According to r2SCAN meta-GGA, ordered Si0.5Sn0.5O2 (space group P2_1/c) has a calculated density of 5.960 g/cm3, a mean nearest-neighbour distance of 1.818 Å, a unit-cell parameter a of 5.269 Å, a b lattice parameter of 4.537 Å, a unit-cell edge length c of 5.284 Å and a ∠(a, c) of the conventional cell of 111.6 degrees.
At the r2SCAN meta-GGA level, CdHg3TeSe3 (space group Cm) shows a lowest zone-centre optic mode frequency (negative when imaginary) of 17.30 1/cm.
At the r2SCAN meta-GGA level, ordered Cd0.125Zn0.875S0.5Se0.5 (space group P3m1) shows a ΔHf of -0.9 eV atom⁻¹.
According to SCAN, cubic perovskite barium lead oxide has a volume of 16 A^3/atom. As measured, BaPbO3 (C2/m) has a volume of 15.47 Å³/atom (diffraction).
At the B3PW91 level, GaPOS3 (space group P1) shows a calculated minimum direct band gap of 4.591 eV.
At the rev-vdW-DF2 level, ScPt2Cu (space group I4/mmm) shows a volume of 15 A^3/atom.
According to vdW-DF-cx, PdGeSe4 (space group P2/m) has a ΔHf of -0.2 eV atom⁻¹.
At the HSE03 level, ordered AlAs0.2Sb0.8 (space group R3m) (-0.8% isotropic strain within the (0001) plane) shows a calculated energy band gap of 0.9 eV.
According to vdW-DF, ordered Cd0.2Hg0.4Zn0.4S (space group R3m) has a directionally averaged hole effective mass (harmonic mean) of 0.213 mₑ.
According to HSE06 hybrid DFT, K2CrO2 (space group P-3m1) has a net spin moment of 0.6 μB/atom.
At the rVV10 level, Ta5VSe4 (space group Cmmm) shows a bulk modulus B of 77 GPa.
According to DFT (PBEsol), Mg4TaNbN6 (space group C2) has a calculated energy band gap of 0.9 eV.